{"compound": "monoclinic RhSi", "space_group": "P2_1/c", "system": "(001)-plane biaxial strain: -0.75%", "experimental value": "unstrained RhSi (P21/c): volume 13.04 Å³/atom (diffraction)", "method": "PET-OMAD-S (machine-learned potential)", "volume [Å³ per atom]": 12.9}
{"compound": "D022 Al3Ta", "experimental value": "volume 15.75 Å³/atom (293 K, diffraction)", "method": "r²SCAN+rVV10", "volume [Å³ per atom]": 15.6}
{"compound": "orthorhombic Co3Ir2", "space_group": "Immm", "method": "DFT (PBE)", "volume [Å³ per atom]": 12.5}
{"compound": "tetragonal ZnMgSi2As4", "space_group": "I-4", "method": "DFT (PBEsol)", "volume [Å³ per atom]": 22.4}
{"compound": "hexagonal AlB3N4", "space_group": "P-6m2", "system": "external pressure of 8 GPa", "method": "rev-vdW-DF2", "volume [Å³ per atom]": 8.4}
{"compound": "2H-SiC", "space_group": "P6_3mc", "system": "external pressure of 10 GPa", "experimental value": "SiC (P63mc) at ambient pressure: volume 10.34 Å³/atom (diffraction)", "method": "SevenNet-0 (machine-learned potential)", "volume [Å³ per atom]": 10.1}
{"compound": "YScIn2N4", "space_group": "Cm", "method": "optB88-vdW", "volume [Å³ per atom]": 13.2}
{"compound": "Cs2Cu3MnO4", "space_group": "Ibam", "method": "PBE+U", "volume [Å³ per atom]": 17.5}
{"compound": "GaAlN2", "space_group": "P3m1", "system": "+1.5% biaxial strain in the (10-10) plane", "method": "RPBE", "volume [Å³ per atom]": 11.7}
{"compound": "monoclinic NbTa3O10", "space_group": "Cm", "system": "(100)-plane biaxial strain: +1.5%", "method": "PET-OMat-S (machine-learned potential)", "volume [Å³ per atom]": 14.4}
{"compound": "monoclinic Sc2YN3", "space_group": "C2/m", "system": "(100)-plane biaxial strain: +2%", "method": "DFT (PBE)", "volume [Å³ per atom]": 13.0}
{"compound": "TiHf2C2N", "space_group": "P3m1", "method": "DFT (PBEsol)", "volume [Å³ per atom]": 11.2}
{"compound": "orthorhombic FeOF", "space_group": "Pmn2_1", "system": "(001)-plane biaxial strain: -3.6%", "method": "r2SCAN meta-GGA", "volume [Å³ per atom]": 10.6}
{"compound": "monoclinic Ge4SSe2Te", "space_group": "Pm", "method": "rev-vdW-DF2", "volume [Å³ per atom]": 24.1}
{"compound": "monoclinic Cd8S7Se", "space_group": "P2/m", "method": "DFT (PBEsol)", "volume [Å³ per atom]": 20.1}
{"compound": "orthorhombic SnPb2S4", "space_group": "Ama2", "method": "AM05", "volume [Å³ per atom]": 26.1}
{"compound": "trigonal Mo4S4Se3Te", "space_group": "P3m1", "method": "PET-OMAD-S+D3(BJ) (machine-learned potential)", "volume [Å³ per atom]": 17.9}
{"compound": "orthorhombic GaInCdO4", "space_group": "Imma", "system": "(100)-plane biaxial strain: -0.75%", "method": "SevenNet-0 (machine-learned potential)", "volume [Å³ per atom]": 13.1}
{"compound": "monoclinic ZrHf3N4", "space_group": "C2/m", "system": "+1.5% strain applied along the [010] axis", "method": "PET-OMat-S (machine-learned potential)", "volume [Å³ per atom]": 11.8}
{"compound": "rhombohedral CeBaO2F2", "space_group": "R3m", "system": "(10-10)-plane biaxial strain: +0.5%", "method": "DFT (PBE)", "volume [Å³ per atom]": 17.0}
{"compound": "orthorhombic TaInO2S2", "space_group": "Cmmm", "method": "DFT (PBE)", "volume [Å³ per atom]": 17.0}
{"compound": "tetragonal AgScRb2Cl6", "space_group": "P4/mmm", "method": "PET-OMat-S (machine-learned potential)", "volume [Å³ per atom]": 29.6}
{"compound": "Hf2NiCu", "space_group": "Amm2", "method": "SevenNet-0 (machine-learned potential)", "volume [Å³ per atom]": 16.7}
{"compound": "tetragonal Zr2SnSrO6", "space_group": "P4/mmm", "method": "vdW-DF-C09", "volume [Å³ per atom]": 14.2}
{"compound": "rhombohedral Si7C4Ge3", "space_group": "R3m", "system": "external pressure of 1.5 GPa", "method": "GFN1-xTB (tight binding)", "volume [Å³ per atom]": 16.0}
{"compound": "rock-salt ZrN", "space_group": "Fm-3m", "experimental value": "volume 11.99 Å³/atom (diffraction)", "method": "DFT (PBEsol)", "volume [Å³ per atom]": 11.8}
{"compound": "MnFeCo6", "space_group": "P4/mmm", "system": "-1.6% uniaxial strain along [110]", "method": "MEAM (force field)", "volume [Å³ per atom]": 11.2}
{"compound": "InAlB2N4", "space_group": "Pm", "system": "+2% biaxial strain in the (010) plane", "method": "PET-OMat-S (machine-learned potential)", "volume [Å³ per atom]": 10.8}
{"compound": "orthorhombic AlGa2As2Sb", "space_group": "Imm2", "system": "+1.5% strain applied along the [100] axis", "method": "DFT (PBEsol)", "volume [Å³ per atom]": 25.1}
{"compound": "trigonal Pd2Ba2LiNaH6", "space_group": "P-3m1", "method": "r2SCAN meta-GGA", "volume [Å³ per atom]": 15.5}
{"compound": "SnGe2Si3N8", "space_group": "C2", "method": "rSCAN", "volume [Å³ per atom]": 11.0}
{"compound": "orthorhombic CrNa2O4", "space_group": "Cmcm", "experimental value": "volume 13.84 Å³/atom (diffraction)", "method": "r2SCAN meta-GGA", "remark": "doubtful", "volume [Å³ per atom]": 13.5}